CdIn2S4 (Fd-3m) by vdW-DF3-opt2 => volume 23.3 Å³/atom; vs experimental value: volume = 22.48 Å³/atom (diffraction)
zircon-type cerium vanadate by HSE06 hybrid DFT => volume 14.8 Å³/atom; vs experimental value: volume = 14.62 Å³/atom (diffraction)
spinel cadmium indate by AM05 => volume 13.9 Å³/atom; vs experimental value: volume = 13.75 Å³/atom (diffraction)
MoBr3 (Pmmn) by BEEF-vdW => volume 33.0 Å³/atom; vs experimental value: volume = 28.53 Å³/atom (diffraction)
RhLa (Cmcm) by r2SCANh => volume 23.6 Å³/atom
FeAl2O4 (iron aluminate) (Fd-3m) by r2SCAN+D4 => volume 9.5 Å³/atom; vs experimental value: volume = 9.69 Å³/atom (diffraction)
otavite (cadmium carbonate) by DFT (PBEsol) => volume 11.4 Å³/atom; vs experimental value: volume = 11.39 Å³/atom (diffraction)
EuF2 (Fm-3m) by DFT-LDA => volume 15.1 Å³/atom; vs experimental value: volume = 16.23 Å³/atom (diffraction)